Computed values

crystal & symmetry & case & measured & method & cell volume per atom [Å³ per atom] \\
\hline
ordered In0.5Ga1.5O3 & Cm, #8 & biaxially strained by +0.5% in the (001) plane & - & GFN1-xTB (tight binding) & 11.9 \\
LaScO3 (lanthanum scandate) & R-3c, #167 & under 4 GPa pressure & LaScO3 (Pnma) at ambient pressure: volume 13.31 Å³/atom (diffraction) & PET-MAD-S 1.6 (machine-learned potential) & 12.9 \\
LaAg2 & Imma, #74 & biaxially strained by +3% in the (010) plane & - & MACE-MPA-0 (machine-learned potential) & 25.5 \\
Ni6Al7In2 & R3, #146 & - & - & PET-OMAD-S (machine-learned potential) & 14.3 \\
orthorhombic barium indate & - & [100] axis strained uniaxially by -2.25% & unstrained Ba2In2O5 (Ima2): volume 16.97 Å³/atom (diffraction) & PET-MAD-S 1.6 (machine-learned potential) & 17.0 \\
Pb2ZrGeN4 & Cm, #8 & - & - & MACE-MPA-0 (machine-learned potential) & 17.3 \\
SrCdF4 & P4/mmm & - & - & PET-MAD-S 1.6 (machine-learned potential) & 14.5 \\
berlinite aluminum phosphate & - & biaxially strained by -1% in the (0001) plane & unstrained AlPO4 (P3221): volume 12.88 Å³/atom (298 K, diffraction) & GGA-PBE & 13.5 \\
fcc antimony & Fm-3m, #225 & - & volume 24.49 Å³/atom (diffraction) & LDA & 26.7 \\
TaSbF & P3m1 & - & - & rev-vdW-DF2 & 19.1 \\
TaAl3 (tantalum trialuminide) & Imm2, #44 & - & TaAl3 (I4/mmm): volume 15.75 Å³/atom (293 K, diffraction) & BLYP & 17.2 \\
KBiHf2O6 & I-42m, #121 & - & - & LAK & 13.7 \\